Computed values

At the PBE+U level, rutile cobalt(II) fluoride (1 0 0) (9.2 Å thin film) shows a magnetic moment per atom of 1.00 μB/atom.
At the PET-OMat-S (machine-learned potential) level, a Nb-for-Zr substitution (Nb_Zr) in Zr₂MoRh₃ (R3̄m) (-1.5% (0001) biaxial strain ({111} of the parent cubic lattice), 1 out of 8 replaced) shows an energy of substitution of 0.86 eV.
At the DFT-PBE level, Ta substituting for Mo in a sheet of MoSe2 (under +0.5% of biaxial strain in its plane, 1 in 12) shows a WF of 5.31 eV.
According to PBEsol+D3(BJ), B1 cadmium selenide (0 0 1) (17.2 Å thin film) (remark: doubtful: it includes the strain energy of another functional's geometry) has a surface energy of 0.65 J/m2.
According to PET-OMat-S (machine-learned potential), a B-for-Si substitution (B_Si) in sinoite (disilicon dinitride oxide) (on 1 of 12 sublattice sites) has an energy of substitution of 2.06 eV.
According to LDA+U, the (001) surface of TiGe2O6 (C2) (17.6 Å film) (remark: doubtful: it includes the strain energy of another functional's geometry) has a surface energy of 0.43 J/m2.
At the DFT (LDA) level, a neutral vacancy on the O sublattice (V_O) (next to 2 Ta) in K₃Ta₂NbO₉ (P3̄m1) (30-atom simulation cell) shows a net μ_spin per cell of 0.005 μ_B and a maximum atom-resolved spin moment of 0.001 μ_B.
According to DFT (r2SCAN), ordered In₀.₆Al₀.₄As₀.₄Sb₀.₆ (1 0 0) (Imm2) (4.4 Å thin film) has an ionization energy of 5.13 eV.
According to DFT (LDA), a Ti-for-Al substitution (Ti_Al) in ordered ScIn₀.₅Al₀.₅O₃ (R3) (on 1 of 4 sublattice sites) has a unit-cell edge length a of 5.186 Å, a cell parameter along the c axis of 13.91 Å, an average distance from the impurity site to the 6 nearest atoms of 1.996 Å and a lattice volume change on a per-atom basis of 1.373 %.
As measured, Si3N4 (amorphous) has an electron affinity of 2.1 eV. According to DFT-PBEsol, β-silicon nitride (0001) (P6₃/m) (4.4 Å thin film) has a conduction band minimum below the vacuum level of 4.64 eV.
At the DFT-PBE level, ordered AlP₀.₈As₀.₂ (I4̄) shows a calculated energy gap of 1.59 eV.
At the PET-MAD-S 1.6 (machine-learned potential) level, ordered Al₀.₁₂₅In₀.₁₂₅Ga₀.₇₅Sb₀.₇₅As₀.₂₅ (Imm2) shows a polycrystalline shear modulus in the Voigt-Reuss-Hill approximation of 28.08 GPa, a Hill Young's modulus EH of 70.95 GPa, a frequency of the highest optical mode at Γ in the computed cell of 332.0 cm-1, a ΔH_mix relative to InGa₃Sb₃As (Amm2) and AlGa₃Sb₃As (Amm2) of 1.440 meV per atom, a ν (Hill average) of 0.263 and a calculated Vickers hardness (empirical relation) of 4.241 GPa.
According to MACE-MPA-0 (machine-learned potential), BaZrO₂ (R3m) (remark: without LO-TO splitting) has a maximum zone-center phonon frequency (no LO-TO splitting) of 499 cm-1.
According to DFT-PBE, ordered NbW₀.₅Mo₁.₅ (0 1 0) (Cmm2) (4.5 Å thin film) has a N(E) within ~0.2 eV of EF of 1.087 states/eV per atom.
At the DFT-PBEsol level, a Pt-for-Co substitution (Pt_Co) in B2 SiCo (on 1 of 16 sublattice sites) (remark: doubtful) shows a N(E) within ~0.4 eV of EF of 0.710 states/eV per atom, a spin polarisation in the vicinity of the Fermi level of -36.17 % and a net μ_spin per cell of 7.945 μ_B.
At the rVV10 level, Sn4Se7S (P3m1) (remark: doubtful: the gap is so narrow that the bands may be inverted) shows an effective mass of electrons of 0.27 m₀.
When BiInO3 (Pnma) is measured, the volume is 13.99 Å³/atom (diffraction). According to SevenNet-l3i5 (machine-learned potential), bismuth indate (Pnma) has a volume of 14.2 Å³/atom.
According to WC, PdPt₅Ga₂ (I4/mmm) has a N(E) within ~0.4 eV of EF of 0.650 states/eV per atom.
At the DFT (LDA) level, a Hf-for-Nb substitution (Hf_Nb) (3-fold site) in Nb₄AlC₃ MAX phase (dopant: Hf, 12.5%) shows a N(E) within ~0.4 eV of EF of 0.250 states/eV per atom.
According to PET-OMAD-S (machine-learned potential), ordered In₀.₅Al₀.₂₅Ga₀.₂₅Sb (Pm) has a vL (polycrystal) of 3.708 km s⁻¹, a transverse wave speed cT in a polycrystalline solid of 1.987 km s⁻¹ and a θD from elastic constants of 209.1 K.
According to r2SCAN+D3(BJ), PbF4 (I4/mmm) has an effective mass of electrons of 0.67 m₀.
At the PBE+D3(BJ) level, a sheet of 6R-lead iodide (thickness of 3 layers) shows an ionization energy of 6.17 eV.
At the HSE06+D3(BJ) level, epsilon-indium sulfide (0001) (5.9 Å thin film) shows an ionization energy of 6.50 eV.
According to HSEsol, the (11-20) surface of Ga2BSbAs2 (P3m1) (9.7 Å film) has a calculated energy gap of 1.15 eV.
At the PET-OMAD-S (machine-learned potential) level, SiNb₂N₃ (P3̄m1) shows a volume of 9.6 Å³/atom.
Measurements on ZnSe (zincblende, F-43m) find a density of 5.261 g/cm³. According to PBE+D3(BJ), zinc selenide (P4/nmm) has a unit-cell edge length a of 4.068 Å, a cell parameter along the c axis of 5.210 Å, a D_calc of 5.559 g/cc, a mean nearest-neighbour distance of 2.516 Å and an average distance from Zn to its 4 nearest neighbors of 2.516 Å.
According to DFT-PBEsol, CoAgSi₄ (R3̄m) has a calculated energy gap of 0.00 eV.
According to DFT-PBE, a neutral vacancy on the Ge sublattice (V_Ge) (next to 6 Ge) in Ge₅As₃ (Pm3̄m) (supercell of 32 atoms, under germanium-rich conditions) has a formation energy E_f of 0.57 eV.
According to DFT-PBEsol, RuPtCoAl₃ (P4mm) (remark: doubtful: the average over energy may be far from the value at the Fermi level itself, and can even change the other way) has a spin polarisation in the vicinity of the Fermi level of 0.86 %.
At the hybrid DFT (HSE06) level, ordered Hf₀.₅Zr₀.₅O₂ (I4̄m2) shows a calculated energy gap of 5.67 eV.
According to DFT-PBE, neutral Li on the Al site (Li_Al) in Li₂VAlO₄ (P2/m) (32-atom simulation cell) has a calculated largest eigenvalue gap in the neighborhood of the Fermi level of 1.390 eV and a calculated energy of the lowest unoccupied state relative to the highest occupied state of 0.085 eV.
According to DFT (r2SCAN), a neutral vacancy on the O sublattice (V_O) (next to 2 Ir and 1 Ti) in TiIrO₄ (Cmmm) (pure-element reservoirs, 24-atom supercell) (remark: doubtful: it includes the strain energy of another functional's geometry) has a formation energy E_f of 3.93 eV.